Simulation summary

- AlSb (F-43m): GW (G0W0 from LDA) computed direct gap Eg,dir 2.200 eV [lab value: smallest direct gap 2.3 eV (zincblende, 295 K, critical point E0, electroreflectance)]
- MnCo2 (P-3m1): PBE volume 10.5 Å³/atom
- CaBe2Ge2-type SrPt2As2, +3% biaxial strain in the (001) plane, other dimensions held: PBEsol computed electronic band gap 0.00 eV [lab value: unstrained SrPt2As2 (CaBe2Ge2 type, P4/nmm): band gap 0 eV (a metal, no gap)]
- LaPd2As2 (I4/mmm), +3% biaxial strain in the (001) plane: r2SCAN volume 20.1 Å³/atom
- Pb3C2Ge (P3m1), at 2 GPa: r2SCAN volume 22.0 Å³/atom
- Lu2GaAlO6 (R3): PBEsol (remark: without LO-TO splitting) highest-frequency Γ mode without LO–TO splitting 662 1/cm
- Al2AsSb (P-4m2): WC direction-averaged hole mass mh (harmonic mean) 0.179 mₑ
- SnSSe (P2/m): PET-MAD-S 1.6+D3(BJ) (machine-learned potential) bulk modulus B 37 GPa
- Sn6C5Ge (P31m): MACE-MPA-0 (machine-learned potential) volume 18.1 Å³/atom
- CrTaTe4, free-standing 2D crystal: PBE computed electronic band gap 0.00 eV
- WMo2N3 (P-6m2): PET-MAD-S 1.6 (machine-learned potential) (remark: without LO-TO splitting) highest-frequency Γ mode without LO–TO splitting 608 1/cm
- Y2ScInN4 (Cm): PBE (remark: doubtful: it includes the strain energy of another functional's geometry) E_f -1.22 eV/atom
- IGZO (InGaZnO4) (R3m), -3% uniaxial strain along [11-20]: PBEsol E_strained − E_unstrained 5.554 meV per atom, uniaxial tensile stress (negative in compression) -5.004 GPa
- Mo2Se3Te (P3m1), -0.8% biaxial strain in the (0001) plane: PBE+D3(BJ) E_strained − E_unstrained 1.848 meV per atom, half-trace of the in-plane stress tensor (compression negative) -1.683 GPa
- YScAuGa (F-43m): r2SCAN DOS within ~0.2 eV of EF 0.541 states/eV per atom, mean magnitude of the group velocity on the Fermi surface 4.556 10⁵ m/s
- NbSSe (P-3m1): PBE+D3(BJ) DOS within ~0.2 eV of EF 0.889 states/eV per atom, shear modulus (VRH average) 36.34 GPa, aggregate Young's modulus Y (VRH) 89.02 GPa, c11 171.1 GPa, c12 53.29 GPa, c13 12.62 GPa
- Mg2ZnO3 (C2/m), -3% biaxial strain in the (010) plane: PET-OMAD-S (machine-learned potential) volume 9.1 Å³/atom
- wurtzite HgS (P63mc), started as wurtzite: PET-OMat-S (machine-learned potential) bulk modulus B 50 GPa [lab value: HgS (phase not stated): bulk modulus 68.6 GPa]
- hafnium germanate (HfGeO4) (Cmmm): PBEsol bulk modulus B 228 GPa [lab value: HfGeO4 (I41/a): bulk modulus 242 GPa (high-pressure angle-dispersive powder X-ray diffraction)]
- zinc-blende gallium nitride, +3% biaxial strain in the (110) plane, other dimensions held: HSE06@PBE computed electronic band gap 2.43 eV [lab value: unstrained GaN (zincblende, F-43m): band gap 3.3 eV (0 K, direct)]
- Ba2LaNbO6 (C2/m), -1.2% biaxial strain in the (001) plane: PBE (remark: doubtful) direction-averaged hole mass mh (harmonic mean) 3.106 mₑ
- cadmium phosphide (Cd3P2) (Pn-3m): SevenNet-0 (machine-learned potential) E_f 0.09 eV/atom [lab value: Cd3P2 (P42/nmc): formation enthalpy -27.4 kcal/mol, or -0.238 eV/atom (298 K)]
- CrFeAs2 (P-3m1): PBEsol volume 14.4 Å³/atom
- BaSrHf2O6 (P4/mmm): AM05 (remark: doubtful: it includes the strain energy of another functional's geometry) E_f -3.44 eV/atom
- vanadium sesquioxide (V2O3) (Pnma), on the lattice of Ti2O3: PBE magnetic moment per atom 0.69 μ_B/atom
- CdHgH2F2 (Cmmm): rev-vdW-DF2 DOS within ~0.2 eV of EF 0.165 states/eV per atom
- Ir2Cu (Fm-3m), at 20 GPa: optB88-vdW DOS within ~0.2 eV of EF 1.384 states/eV per atom, mean magnitude of the group velocity on the Fermi surface 3.753 10⁵ m/s
- anatase titanium dioxide (I41/amd), -1.2% uniaxial strain along [001]: PET-MAD-S 1.6 (machine-learned potential) volume 11.3 Å³/atom [lab value: unstrained TiO2 (I41/amd): volume 11.36 Å³/atom (diffraction)]
- Zr3GeO8 (P4/mmm): LDA lowest ω_opt(Γ) (< 0 if imaginary) -365.7 1/cm
- NbWMoSi6 (Fmm2): revTPSS (remark: doubtful: it includes the strain energy of another functional's geometry) E_f -0.59 eV/atom
- AsGaSc2N4 (Pm): PBEsol electron effective mass 0.47 mₑ
- FeNiSi2 (Pmn21), -4.5% biaxial strain in the (001) plane, other dimensions held: PET-OMat-S (machine-learned potential) E_strained − E_unstrained 71.42 meV per atom, half-trace of the in-plane stress tensor (compression negative) -23.75 GPa